Simulation summary

Within rigid-ion Morse (force field), SnSi₂O₆ in C222 (C222 configuration, 33% heteroatomic pairs) is found to have a V/N of 16.5 Å³ per atom.

NbMn₂O₆ in C2/m was studied in rVV10, where its V/N equals 11.5 Å³ per atom.

Within HSE06, MgIr₂CoC in P4/mmm is found to have a V/N of 12.8 Å³ per atom.

1T-PdTe₂ (+1.5% (101̄0) biaxial strain) was studied in r2SCAN, where its V/N equals 25.6 Å³ per atom. Experimentally, unstrained PdTe2 (P-3m1) has a volume of 23.90 Å³/atom (113 K, diffraction).

Within r2SCAN, ordered Hf₂Mo₀.₅W₀.₅Pb in P4/mmm is found to have a V/N of 20.3 Å³ per atom.

Within HSE06, CuIn₄MnSe₈ in R3m is found to have a V/N of 24.8 Å³ per atom.

Within LDA, La₄Al₂O in I4/mmm is found to have a V/N of 27.1 Å³ per atom.

Within rev-vdW-DF2, VSeS in Pm is found to have a V/N of 18.1 Å³ per atom.